Computed values

Calculations on a sheet of CuGeO3 with DFT-PBEsol yield a largest spin moment on one atom of 0.611 μB.

With B3LYP, we obtain for neutral Vac_Ag in AgBiSBr2 (space group Cmcm, No. 63) (supercell of 30 atoms) a largest spin moment on one atom of 0.086 μB.

Calculations on M-type gadolinium tantalate (space group C2/c, No. 15) with BEEF-vdW yield a largest spin moment on one atom of 6.760 μB.

Calculations on neutral Vac_Cu in cesium copper tribromide (space group C2221, No. 20) (supercell of 40 atoms) with DFT-r2SCAN yield a largest spin moment on one atom of 0.494 μB.

With HSE12, we obtain for the LiTiSi2O6 clinopyroxene(001) surface (space group C2/c, No. 15) (5.0 Å thick film) a largest spin moment on one atom of 0.139 μB.

With DFT-HSE06, we obtain for W_Ni (site 1 of 2) in La438 (space group I4/mmm, No. 139) (substitution level 1/6) (remark: doubtful: differences from other cells or methods may come from unequal k-meshes, smearings or other settings) a largest spin moment on one atom of 1.379 μB.

Calculations on the (010) surface of Mg2MnGaN4 (space group Pmn21) (11.4 Å film) with SCAN yield a largest spin moment on one atom of 1.793 μB.

Calculations on a neutral Mn vacancy in MnGeO3 (space group Cmcm) (30-atom cell) with DFT-r2SCAN (remark: not the ground state) yield a largest spin moment on one atom of 4.383 μB.

Calculations on cobalt dicyanamide (space group Pnnm, No. 58) with mBEEF yield a largest spin moment on one atom of 0.915 μB. As measured, it has an ordered moment of 2.67 μB (for Co, neutron powder diffraction).

With DFT-r2SCAN, we obtain for a neutral Ga vacancy (site 4 of 5) in In2Ga5AlP8 (space group P3m1) (48-atom cell) a largest spin moment on one atom of 0.418 μB.

Calculations on the (001) surface of YFeF6 (space group Fm-3m) (12.3 Å film) with HISS yield a largest spin moment on one atom of 4.340 μB.

Calculations on the (001) surface of Gd2Te3 (space group Pnma) (11.6 Å film) with TASK yield a largest spin moment on one atom of 6.813 μB.

Calculations on cesium nickel arsenide (Cs4NiAs2) (space group R-3m, No. 166) with DFT-PBEsol yield a largest spin moment on one atom of 0.895 μB.

With vdW-DF2, we obtain for barium lanthanum ruthenium oxide (BaLa2RuO6) (space group R-3, No. 148) a largest spin moment on one atom of 1.405 μB.

Calculations on BaYbLuNiO5 (space group Imm2) with v2-sregTM (remark: 4f moments left out) yield a largest spin moment on one atom of 1.602 μB.

Calculations on quadruple perovskite YMn3Al4O12 with PBEsol+U (remark: not the ground state) yield a largest spin moment on one atom of 3.937 μB.